DFT results

W2Re (space group Cmmm) / HSE06 / computed Eg 0.00 eV
CdHgTe2 (space group P-4m2) / mBJ / computed Eg (direct) 0.764 eV
GaSe (space group C2/m) / optB86b-vdW / V/N 24.7 Å³ per atom [lab value: GaSe (P63/mmc): volume = 24.13 Å³/atom (diffraction)]
Mn3HgTe4 (space group P1), -1.5% uniaxial strain along [010] / HSE12s / net spin moment 0.00 μB/atom
SnSbSe (space group No. 31) / r²SCAN / computed Eg 0.00 eV
Al4PAs3 (space group No. 115) / GFN1-xTB (tight binding) / wavenumber of the lowest-lying optical phonon at the Brillouin zone centre (negative if imaginary) 53.87 cm^-1
titanium tin oxide TiSn2O6 (space group No. 162) / LDA / static εr 28.1
CaZnAl intermetallic (space group No. 129) / vdW-DF-cx (remark: without LO-TO splitting) / maximum zone-center phonon frequency (no LO-TO splitting) 266 cm^-1
HfZr2SiC4 (space group No. 156), under biaxial strain of +1.5% in the (11-20) plane, other dimensions fixed / HSE06 / computed Eg (direct) 1.751 eV
InAlPSb (space group Pm) / PET-OMat-S (machine-learned potential) / bulk modulus B0 53 GPa
Cs2RbTlPd2S4 (space group No. 8) / PBEsol / electron band mass 1.69 m₀
NaCuC2 (space group P4/mmm) / r²SCAN+D4 (remark: doubtful) / ⟨ε∞⟩ 4.616 / polarization-averaged long-wavelength refractive index 2.148
Ba2RhVO6 (space group Fm-3m), on the lattice of Ba2RhNbO6 / r²SCAN / mean nearest-neighbour (NN) spacing 2.139 Å / mean V-site bond distance (CN = 6) 1.935 Å
BaSr4Ca (space group P4/mmm) / r²SCAN / elastic modulus C33 15.68 GPa / elastic modulus C44 11.77 GPa / Poisson's ratio νH in the Hill approximation 0.294
RbNaCaH4 (space group I4mm) / r²SCAN / orientationally averaged effective hole mass (harmonic average) 2.073 m₀
nickel rhodium silicide NiRh3Si8 (space group No. 221) / r²SCAN / E_form -0.48 eV per atom